First-principles data

DFT-LDA run on CrSb3S8 (space group R-3m) (remark: doubtful: the run may have ended in a false, metastable or unconverged electronic or spin state) finished: largest spin moment on one atom = 0.000 μB
GGA-PBEsol run on ordered Sr0.75Ca0.25S (space group Cmmm), N_S (next to 1 Ca and 5 Sr), 1 in every 16 substituted (remark: doubtful: two programs disagree under PBEsol) finished: largest spin moment on one atom = 0.818 μB
r2SCAN+rVV10 run on osmium tetrachloride (space group Cmmm) finished: largest spin moment on one atom = 1.193 μB
r²SCAN run on magnesium hafnate (space group R-3), Hf_i⁰, 40-atom supercell (remark: doubtful: differences from other cells or methods may come from unequal k-meshes, smearings or other settings) finished: largest spin moment on one atom = 0.485 μB
GGA-PBEsol run on UNi2Sn (space group Fm-3m), neutral Sn vacancy, 32-atom cell finished: largest spin moment on one atom = 1.269 μB
HSE12 run on CsVI3 (space group P63/mmc) (remark: not the ground state) finished: largest spin moment on one atom = 2.826 μB [experimental value: ordered moment 1.6 μB (CsNiCl3 type, for V, extrapolated to 0 K)]
GGA-PBEsol run on monoclinic indium vanadate (space group C2/m), C_O (site 4 of 5), 1 in every 16 substituted (remark: doubtful: differences from other cells or methods may come from unequal k-meshes, smearings or other settings) finished: largest spin moment on one atom = 0.867 μB
HSE12 run on gadolinium iridate (space group Fd-3m) finished: largest spin moment on one atom = 6.924 μB
GGA-PBEsol run on erbium manganite (space group Pnma) finished: largest spin moment on one atom = 2.816 μB
HISS run on EuHfS3 (space group Pnma) finished: largest spin moment on one atom = 6.896 μB
GGA-PBEsol run on Ta2VO6 (space group P42/mnm) (remark: not the ground state) finished: largest spin moment on one atom = 1.917 μB
optPBE-vdW run on manganese sulfide (space group Cmc21) finished: largest spin moment on one atom = 3.870 μB [experimental value: MnS (Fm-3m): ordered moment 4.54 μB (for Mn, at 4.2 K, by neutron diffraction)]
HSE run on D03 triiron silicide, Mn_Fe (next to 4 Fe and 4 Si), Mn doping level: 16.7% finished: largest spin moment on one atom = 3.759 μB
HISS run on EuI2 (space group Pnma), (001) surface, 8.2 Å film finished: largest spin moment on one atom = 6.975 μB
rVV10 run on H4MnPO5F (space group P-1) finished: largest spin moment on one atom = 4.363 μB
DFT-LDA run on dolomite-type MnB2SnO6 finished: largest spin moment on one atom = 4.810 μB